NiAuRuAl (Pmmm), at 9 GPa
functional: LDA
calculated band gap Eg: 0.0 eV

SnGeS₄ (P3̄m1), lattice fixed to that of SnGeSe₄
functional: r2SCAN+rVV10
calculated band gap Eg: 0.6 eV

TaNbP₂ (Pmm2), strained +5.4% in shear between [001] and [010]
functional: GGA-PBEsol
calculated band gap Eg: 0.0 eV

InGaAl₄As₆ (C222), +1.2% equibiaxial strain in (001)
functional: GGA-PBEsol
calculated band gap Eg: 1.0 eV

La₂Si₂O₇ (Fd3̄m)
functional: HSE06
calculated band gap Eg: 5.5 eV

zinc-blende HfC
functional: LDA
calculated band gap Eg: 0.2 eV

In₂Ga₂Se₃Te (P3m1), -2.4% equibiaxial strain in (0001)
functional: PBE0@PBE
calculated band gap Eg: 2.1 eV

BaMg₂Bi₂ (P3̄m1), +3% equibiaxial strain in (0001)
functional: GW (G0W0 from PBE)
calculated band gap Eg: 0.7 eV

H2O (P42nm), +2.4% uniaxial strain along [001]
functional: GW (G0W0 from PBE)
calculated band gap Eg: 9.0 eV
experiment: unstrained H2O (ice, P63/mmc): optical gap = 7.4 eV (ultraviolet absorption edge)

Al₂Rh (P4/mmm), lattice fixed to that of Al₂Cu
functional: vdW-DF-C09
calculated band gap Eg: 0.0 eV

W2Re2S4TeSe3 (Pm)
functional: r2SCAN+rVV10
calculated band gap Eg: 0.0 eV

Hf₂GeSiO₈ (I4̄m2), lattice fixed to that of Hf₂SnSiO₈
functional: mBJ
calculated band gap Eg: 6.1 eV

SrBr2 (P42/mnm), on the lattice of CaBr2
functional: r²SCAN
calculated band gap Eg: 5.4 eV

BaPbTi₂O₆ (P4/mmm)
functional: GGA-PBE
calculated band gap Eg: 1.6 eV

Bi₂O₃ (Fd3̄m)
functional: r2SCAN+D3(BJ)
calculated band gap Eg: 3.0 eV
experiment: Bi2O3 (phase not stated): band gap = 2.8 eV (n-type electrode)

LiGaC (P6₃/mmc)
functional: MS2
calculated band gap Eg: 1.4 eV

AlGa₂N₃ (P3̄m1), lattice fixed to that of AlSc₂N₃
functional: PBE0
calculated band gap Eg: 2.5 eV
experiment: AlGa2N3 (alloy, P63mc): band gap = 4.09 eV (film, photoluminescence peak)

Ge₃SO₆ (Cmcm)
functional: rev-vdW-DF2
calculated band gap Eg: 2.8 eV

CaZrIn₃Sn₃ (P4mm)
functional: GGA-PBE
calculated band gap Eg: 0.0 eV

Sc₅GaN₆ (P4/mmm), -1% equibiaxial strain in (001)
functional: GGA-PBE
remark: doubtful: so small a gap may close between the k-points
calculated band gap Eg: 0.0 eV

AuAg₇InGa (Pm), lattice fixed to that of AuAg₇InSn
functional: vdW-DF-C09
calculated band gap Eg: 0.0 eV

4H-ZnS (P6₃mc)
functional: HSE06@PBE
calculated band gap Eg: 3.2 eV
experiment: band gap = 3.85 eV (4H)

TaNb₂N₃ (Immm)
functional: WC
calculated band gap Eg: 0.0 eV

SnGe₃Se₂S₂ (Pm), biaxially strained by +3% in the (001) plane, cell otherwise fixed
functional: HSE06@PBE
calculated band gap Eg: 1.6 eV